| Formula | Space group | Method | Remark | Formation energy [eV/atom] | experimental value |
|---|---|---|---|---|---|
| Ga2GeO5 | No. 15 | MACE-MPA-0 (machine-learned potential) | - | -1.90 | - |
| Zr3Sn | Pm-3m | r2SCAN meta-GGA | - | -0.41 | - |
| Li3AlGa2S6 | No. 8 | RPA@r²SCAN | doubtful: it includes the strain energy of another functional's geometry | -1.24 | - |
| In4AsP3S8Se8 | No. 5 | DFT (PBEsol) | - | -0.27 | - |
| Ag2Cu3 | No. 166 | SCAN+rVV10 | doubtful: it includes the strain energy of another functional's geometry | 0.11 | - |
| K5RbBr6 | Cm | HSE06 hybrid DFT | - | -1.90 | - |
| MnPd4Ni4 | No. 139 | HSE06 hybrid DFT | doubtful: it includes the strain energy of another functional's geometry | -0.27 | - |
| Cd6Te4SSe | No. 8 | r2SCAN meta-GGA | - | -0.61 | - |
| CaAu2Al | No. 62 | mBEEF | doubtful: it includes the strain energy of another functional's geometry | -0.85 | - |
| CaNi4Ge6 | No. 121 | DFT (PBEsol) | - | -0.35 | - |
| Li2TiTeO6 | No. 146 | HSE06 hybrid DFT | - | -2.10 | - |
| Pt4NiPd3Au4Ga4 | No. 107 | r²SCAN+rVV10 | doubtful: it includes the strain energy of another functional's geometry | -0.39 | - |
| ZrTe2 | No. 166 | DFT-LDA | doubtful: it includes the strain energy of another functional's geometry | -0.84 | ZrTe2 (P-3m1): formation enthalpy = -294.1 kJ/mol (powder, 298.15 K, fluorine combustion calorimetry) |
| NaCdSbS3 | No. 15 | HSE06 hybrid DFT | - | -0.74 | - |
| BaMn2Al9 | P6/mmm | optB86b-vdW | doubtful: it includes the strain energy of another functional's geometry | -0.26 | - |
| ordered PdSe1.25S0.75 | No. 146 | r2SCAN meta-GGA | - | -0.27 | - |
| Mn6SiGeC2 | I-42m | BEEF-vdW | doubtful: it includes the strain energy of another functional's geometry | -0.19 | - |
| K3Rb2AuO2Te | No. 115 | r²SCAN+rVV10 | doubtful: it includes the strain energy of another functional's geometry | -1.21 | - |
| FeCo4 | No. 187 | DFT-LDA | doubtful: it includes the strain energy of another functional's geometry | 0.02 | - |
| MgIn2Se2Te2 | No. 5 | r²SCAN+D4 | doubtful: it includes the strain energy of another functional's geometry | -0.76 | - |
| ordered MgZn0.25Cd0.75LaIn | No. 215 | r2SCAN meta-GGA | - | -0.44 | - |
| Ga4BiSb3 | P-43m | DFT (PBEsol) | - | -0.07 | - |
| CsClF | No. 139 | DFT-LDA | doubtful: it includes the strain energy of another functional's geometry | -2.03 | - |
| AgCd2AlS4 | No. 40 | r²SCAN+D3(BJ) | doubtful: it includes the strain energy of another functional's geometry | -0.82 | - |